Computed values

Zr2TaSe6, neutral Ta-on-Zr antisite in a sheet, 36-atom cell, from the pure elements / SevenNet-0 (machine-learned potential) / formation energy: 1.65 eV
SnAl₅Sr₅ (P6̄m2), neutral Al vacancy (6-fold site), 44-atom supercell / SCAN+rVV10 / density of states N(E) averaged over approximately E_F ± 0.4 eV: 0.338 states/eV per atom
Hf3Ru4Ge (Pmmm), As substituting for Ge, 1 in 4 / PBEsol / substitution energy: 0.69 eV
InZnSc (P6̄2m) / r²SCAN+SOC (remark: doubtful: it includes the strain energy of another functional's geometry) / heat of formation: -0.42 eV atom⁻¹
CoPt3Cu2 (Pmm2) / PET-OMat-S (machine-learned potential) / modulus of rigidity (Hill average): 60.99 GPa / isotropic Young's modulus in the Voigt–Reuss–Hill (VRH) scheme: 165.3 GPa / Poisson's ratio (Voigt–Reuss–Hill average): 0.355 / longitudinal sound velocity v_l (polycrystalline): 4.193 km/s / aggregate shear-wave velocity V_S: 1.987 km/s / Debye temperature from elastic wave velocities: 277.4 K
Sn3Si6C (Imm2), (010) surface, 3.9 Å film / r²SCAN+D3(BJ) / VBM depth below vacuum: 4.87 eV
beta-bismuth orthoniobate, Sc incorporated on the Nb sublattice (site 1 of 2), 1 out of 4 / HSE06 / calculated HOMO-LUMO energy gap ΔE_HL: 1.924 eV
Mo₃TiSe₂Te₆ (P3m1) / r²SCAN+rVV10 / density of states N(E) averaged over approximately E_F ± 0.4 eV: 0.237 states/eV per atom
Al₂CS (P4̄m2) / HSE06 / calculated largest E_g near the Fermi energy: 1.197 eV / calculated HOMO-LUMO energy gap ΔE_HL: 1.197 eV
CsRb2Ag3BiSb (R3m) / PBEsol / longitudinal sound velocity v_l (polycrystalline): 2.325 km/s / aggregate shear-wave velocity V_S: 1.280 km/s / Debye temperature from elastic wave velocities: 131.3 K
InCu₂Pt₃(010) slab (Cmmm), 18.1 Å slab / rev-vdW-DF2 (remark: doubtful: it includes the strain energy of another functional's geometry) / surface energy σ: 1.60 J m⁻²
V₂Ti₂HfN₅ (I4/mmm) / PBEsol / heat of formation: -1.57 eV atom⁻¹
Co8Al3Si5 (P1) / HSE06 / density of states N(E) averaged over approximately E_F ± 0.4 eV: 0.103 states/eV per atom / spin polarisation near the Fermi level: 92.76 % / maximum local spin moment: 0.937 μB
Pd₉Y₂La (P4/mmm), neutral Pd self-interstitial, 24-atom supercell / r2SCAN / density of states N(E) averaged over approximately E_F ± 0.4 eV: 0.334 states/eV per atom
Ni₃PdCo (R3m) / PBEsol / magnetic moment: 0.78 Bohr magnetons per atom
MgCaGe (P4/nmm), P incorporated on the Ge sublattice, 1 out of 8 / HSE06 (remark: doubtful: it includes the strain energy of another functional's geometry) / substitution energy: -0.35 eV
MnScS₂ (P4/mmm) / r2SCAN / bulk modulus B: 94 GPa
Co₃Ru₅ (P3m1) / HSE06 / density of states N(E) averaged over approximately E_F ± 0.4 eV: 0.571 states/eV per atom / spin polarisation near the Fermi level: -16.13 % / maximum local spin moment: 2.171 μB
GaAu₄Hf(100) slab (Cmmm), 7.3 Å slab / HSE06 (remark: doubtful: it includes the strain energy of another functional's geometry) / surface energy σ: 1.09 J m⁻²
Ga₂SrB₂O₇ (R32), Ge incorporated on the B sublattice, 1 out of 8 / HSE06 / calculated largest E_g near the Fermi energy: 2.439 eV / calculated HOMO-LUMO energy gap ΔE_HL: 2.439 eV / net spin magnetization integrated over the cell: 1 μB / maximum local spin moment: 0.139 μB
fergusonite LaNbO4 (C2/c), Se substituting for O (site 2 of 2), 1 in 16 / GW (G0W0 from HSE06) / calculated largest E_g near the Fermi energy: 4.418 eV / calculated HOMO-LUMO energy gap ΔE_HL: 4.418 eV; vs lab value: undoped LaNbO4 (monoclinic fergusonite, C2/c): band gap 4.35 eV (powder, UV-vis diffuse reflectance)
Ti₂ZrBa₃O₉ (P3̄m1), neutral Zr antisite on the Ba site (site 2 of 2), 30-atom cell, μ_i = μ_i(pure element) / LDA (remark: doubtful: it includes the strain energy of another functional's geometry) / formation energy: 4.56 eV
AlNiRuMn(110) slab (F4̄3m), 4.1 Å slab / SOGGA (remark: doubtful: it includes the strain energy of another functional's geometry) / surface energy σ: 2.46 J m⁻²
ThCl4 (I41/a), (100) surface, 9.7 Å film / r2SCAN / VBM depth below vacuum: 8.64 eV
InGa2AlAs4 (Pm), Pb substituting for Al, 1 in 4 / r2SCAN / unit-cell parameter a: 7.150 angstrom / b-axis lattice constant: 4.124 angstrom / length of lattice vector c: 7.157 angstrom / average of the 4 shortest interatomic distances from the doping site: 2.755 angstrom / change in cell volume per atom: 3.000 %
tetragonal zircon BiVO4 (I41/amd), Co substituting for Bi, 25% Co / r2SCAN / calculated largest E_g near the Fermi energy: 0.975 eV / calculated HOMO-LUMO energy gap ΔE_HL: 0.975 eV
Ag₃CdCa₄ (Im3̄m) / r²SCAN+SOC / density of states N(E) averaged over approximately E_F ± 0.4 eV: 0.669 states/eV per atom
AlSr₃O (Pm3̄m) / r²SCAN+rVV10 / density of states N(E) averaged over approximately E_F ± 0.4 eV: 0.668 states/eV per atom
Ti8C3N5 (P-1), neutral N vacancy (site 1 of 3), 32-atom cell / r2SCAN / mean outward relaxation of the nearest neighbours around the defect: 0.061 angstrom / maximum host-atom displacement: 0.072 angstrom
HfLaGe₃ (P6₃/mmc) / TM / density of states N(E) averaged over approximately E_F ± 0.4 eV: 0.258 states/eV per atom
distrontium stannate (Cmce), Na incorporated on the Sr sublattice, 1 out of 8 / vdW-DF (remark: doubtful: it includes the strain energy of another functional's geometry) / substitution energy: 4.54 eV
rhombohedral lanthanum aluminium oxide (R3̄c), Ni incorporated on the Al sublattice, x_Ni = 25% / PBEsol / net spin magnetization integrated over the cell: 1 μB / maximum local spin moment: 0.767 μB